First-principles data

- NiAs-type IrSb, uniaxial strain ∥ [1-100]: +3.6%: DFT-HSE06 lowest q = 0 optical phonon frequency ν_opt (minus sign if imaginary) 20.17 cm-1
- Ta4CoP (space group I422, tetragonal): DFT-r2SCAN unit-cell edge length a 6.112 Å, unit cell dimension c 4.930 Å, D_calc 14.67 g/cm3, mean NN distance 2.558 Å
- ZrTaGa (space group P4/nmm): DFT (LDA) cell volume per atom 18.1 Å3/atom
- hafnium oxide (space group Pca2_1, orthorhombic), under biaxial strain of +2% in the (100) plane, other dimensions fixed: DFT-HSE06 theoretical minimum direct energy gap 6.255 eV [experimental value: unstrained HfO2 (monoclinic, P21/c): smallest direct gap = 5.61 eV (powder, 300 K, diffuse reflectance)]